Calculated properties

At the GGA-PBEsol level, Ti2TaRh in Ama2, no. 40 shows a ΔEf of -0.4 eV/atom.

According to WC, In2S in C2/m, no. 12 (remark: doubtful: it includes the strain energy of another functional's geometry) has a ΔEf of -0.3 eV/atom.

At the r2SCAN meta-GGA level, Ni7Sb in Fm-3m, no. 225 (remark: doubtful: it includes the strain energy of another functional's geometry) shows a ΔEf of 0.0 eV/atom.

According to HSE06 hybrid DFT, KBaBi in P-62m, no. 189 has a ΔEf of -0.8 eV/atom.

According to SevenNet-l3i5 (machine-learned potential), YMn2B6 in Immm has a ΔEf of -0.6 eV/atom.

At the r2SCAN meta-GGA level, V5Ta in P-62m shows a ΔEf of 0.3 eV/atom.

According to DFT-LDA, FeCo4Pt6Rh in Pmm2, no. 25 (remark: doubtful: it includes the strain energy of another functional's geometry) has a ΔEf of 0.0 eV/atom.

Experimentally, Hg2F2 (tetragonal, I4/mmm) has a formation enthalpy of -492 kJ/mol, or -1.27 eV/atom (298 K). According to RPA@r2SCAN, HgF in F-43m, no. 216 has a ΔEf of -0.7 eV/atom.

At the HSE06 hybrid DFT level, Hf3TaSe7Te in P3m1, no. 156 (remark: doubtful: it includes the strain energy of another functional's geometry) shows a ΔEf of -1.3 eV/atom.

Experimentally, CuTe (Pmmn) has a formation enthalpy of -23.19 kJ/mol, or -0.1202 eV/atom (powder, 298 K, high-speed emf). At the GGA-PBEsol level, CuTe in P42/mnm, no. 136 shows a ΔEf of 0.0 eV/atom.

According to GGA-PBEsol, WNb2Cr2N5 in Imm2, no. 44 has a ΔEf of -0.7 eV/atom.

According to rev-vdW-DF2, InHBrI in P3m1, no. 156 has a ΔEf of -0.3 eV/atom.

According to MACE-MPA-0 (machine-learned potential), Os2B3 in P63/mmc, no. 194 has a ΔEf of -0.3 eV/atom.

According to r2SCAN meta-GGA, PtSeBr in C2/m (remark: doubtful: it includes the strain energy of another functional's geometry) has a ΔEf of -0.4 eV/atom.

According to HSE06 hybrid DFT, MnCo3Ni12 in P4/mmm, no. 123 (remark: doubtful: it includes the strain energy of another functional's geometry) has a ΔEf of -0.1 eV/atom.

According to r2SCAN meta-GGA, IrAlF6 in R-3, no. 148 has a ΔEf of -2.7 eV/atom.

According to MACE-MPA-0 (machine-learned potential), YIn2Ga2P5 in Immm, no. 71 has a ΔEf of -0.3 eV/atom.

According to MACE-MPA-0 (machine-learned potential), Ba4GaTaO8 in Cmmm has a ΔEf of -2.8 eV/atom.

Experimentally, AsS (realgar (β)) has a formation enthalpy of -33.6 kJ/mol (298 K). According to rev-vdW-DF2, AsS in P63/mmc has a ΔEf of 0.2 eV/atom.

At the RPA@r2SCAN level, AuS2Br in C2221, no. 20 shows a ΔEf of -0.1 eV/atom.

According to BEEF-vdW, WAlS4 in Cmmm, no. 65 has a ΔEf of -0.6 eV/atom.

At the r2SCAN+D3(BJ) level, LuSbO4 in I41/a, no. 88 shows a ΔEf of -2.6 eV/atom.

According to r2SCAN meta-GGA, Ba2GeO4 in I4/mmm, no. 139 has a ΔEf of -2.6 eV/atom.

At the DFT-LDA level, BaMnP in P4/nmm, no. 129 shows a ΔEf of -0.7 eV/atom.